Calculated properties

Crystal, Symmetry, Case, Method, Computed smallest direct gap [eV], experimental value
chromic sulphate, R-3, -, B3LYP, 4.89, -
CsCl-type CsI, Pm-3m, on the r2SCAN+rVV10 structure, QSGW with the vertex, 6.46, band gap = 6.3 eV (B2 (CsCl-type))
indium trifluoride, R-3c, on the r2SCAN structure, B3LYP, 6.63, band gap = 8.2 eV
red bronze KMo3O9, C2/m, on the r2SCAN+U structure, LC-ωPBE, 5.43, -
ferrous chromite, Fd-3m, -, r2SCAN+U, 1.98, "FeCr2O4 (Fddd): band gap = 2.5 eV (single crystal, 10 K, optical conductivity onset from reflectivity)"
marcasite-type osmium diantimonide, -, on the r2SCAN structure, LAK, 1.12, -
KCu4AsS4, P21, on the r2SCAN structure, HISS, 2.65, -
paraelectric antimony sulphoiodide, -, -, HSE06+D3, 2.32, "smallest direct gap = 1.88 eV (paraelectric, along c, 298 K, E parallel to c, absorption edge)"